Calculated properties

| crystal | symmetry | system | functional | remark | result | observed |
|---|---|---|---|---|---|---|
| Au5Sn | #155 | neutral gold vacancy (V_{Au}) (next to 9 Au and 3 Sn), supercell of 24 atoms | GGA-PBEsol | doubtful | electronic density of states near the Fermi level (within about 0.4 eV) 0.306 states/eV per atom | - |
| Ti2Ta2Si3Ge | #6 | indium substitutional on germanium (In_{Ge}), substitution level 1/4 | GGA-PBE | - | energy of substitution 1.0 eV | - |
| Hf2PtNiGe2(11-20) | #160 | 4.2 Å thick film | GGA-PBEsol | - | average nearest-neighbor distance 2.455 Å; separation of the film's two opposite outermost atomic planes 2.327 Å; closest atom–atom distance 2.350 Å | - |
| ordered Ga0.25Al0.75N | #26 | neutral hydrogen interstitial (H_{i}), supercell of 32 atoms | DFT-LDA | doubtful: the moment doesn't fit the electron count, so bands are partly filled on this k-mesh | net magnetic moment of the simulation cell (spin only) 0.624 Bohr magnetons; maximum site-projected spin moment 0.211 Bohr magnetons | - |
| BaMn2Sb2(101) | #139 | 4.2 Å thick film | DFT-LDA | not the ground state | electronic density of states near the Fermi level (within about 0.2 eV) 1.008 states/eV per atom; degree of spin polarisation around E_F -46.75 %; maximum site-projected spin moment 3.115 Bohr magnetons | - |
| PtNiGe(100) | #119 | 7.7 Å thick film | GGA-PBE | - | average nearest-neighbor distance 2.418 Å; separation of the film's two opposite outermost atomic planes 6.133 Å; closest atom–atom distance 2.337 Å | - |
| ZrNI | R-3m | sheet, 2 layers | PBE+D2 | - | conduction band minimum below the vacuum level 4.4 eV | - |
| WMoS2Se2 | #8 | ultrathin sheet, thickness of 2 layers | DFT-LDA | doubtful | conduction band minimum below the vacuum level 4.2 eV | - |
| HfCoNiSi2 | I-4m2 | (100) surface, 3.7 Å film | GGA-PBE | - | average nearest-neighbor distance 2.261 Å; separation of the film's two opposite outermost atomic planes 3.002 Å; closest atom–atom distance 2.209 Å | - |
| GaP | #166 | neutral phosphorus on the gallium site (P_{Ga}), supercell of 28 atoms | SCAN | - | calculated largest energy gap near the Fermi level 0.662 eV; calculated HOMO-LUMO energy gap ΔE_HL 0.233 eV | undoped GaP (zinc blende, F-43m): band gap 2.26 eV (indirect) |
| HfReS2Se2 | #187 | arsenic substitutional on sulfur (As_{S}), substitution level 1/8 | DFT-LDA | doubtful: it includes the strain energy of another functional's geometry | energy of substitution 0.7 eV | - |
| PtAu5 | #12 | - | GGA-PBE | - | closest atom–atom distance 2.879 Å | - |
| Ni2CdO4 | #88 | - | GGA-PBEsol | - | lattice parameter a 6.056 Å; unit-cell edge length c 8.220 Å | - |
| PdFe(11-20) | #166 | 8.1 Å thick film | GGA-PBE | - | average nearest-neighbor distance 2.570 Å; separation of the film's two opposite outermost atomic planes 6.827 Å; closest atom–atom distance 2.453 Å | - |
| beta-HgS(110) | #216 | 8.3 Å thick film | vdW-DF-cx | - | calculated band gap 0.7 eV | HgS (F-43m): optical gap 0.54 eV (film, absorption edge from transmission and reflection) |
| GeAsSe | - | ultrathin sheet | HSE | - | conduction band minimum below the vacuum level 3.4 eV | - |
| RhCo(10-10) | #166 | 5.3 Å thick film | GGA-PBE | - | electronic density of states near the Fermi level (within about 0.2 eV) 1.531 states/eV per atom; degree of spin polarisation around E_F -36.00 %; maximum site-projected spin moment 2.009 Bohr magnetons | - |
| AgCuSn(001) | #139 | 6.4 Å thick film | r²SCAN | doubtful: the k-mesh, or the interpolation on it, may be too coarse | vacuum work function 4.1 eV | - |
| cubic perovskite CaSnO3 | - | - | GGA-PBE | - | lattice parameter a 4.066 Å; crystallographic density D_x 5.107 g/cc; average nearest-neighbor distance 2.202 Å; mean nearest-neighbour (NN) distance of calcium for a coordination number of 12 2.875 Å | a = 3.945 Å (diffraction); CaSnO3 (perovskite type, Pnma): density 5.572 g/cm³ (X-ray cell volume) |
| 1T-SnSSe | - | ultrathin sheet, thickness 1 layer | DFT-LDA | doubtful | conduction band minimum below the vacuum level 5.3 eV | - |
| Hf2Zr2AuCu(100) | #12 | 5.6 Å thick film | GGA-PBE | - | electronic density of states near the Fermi level (within about 0.2 eV) 1.929 states/eV per atom | - |
| Cu2CdSnTe4 | #42 | - | r2SCAN+rVV10 | - | V/N 30 Å³ per atom | - |
| NdRh2Si2(100) | #139 | 6.0 Å thick film | CHGNet 0.3.0 (machine-learned potential) | - | E_surf 1.0 J m⁻² | - |
| MoFeCuMg | P4mm | (110) surface, 3.7 Å film | RPBE | - | net magnetization 0.7 Bohr magnetons per atom | - |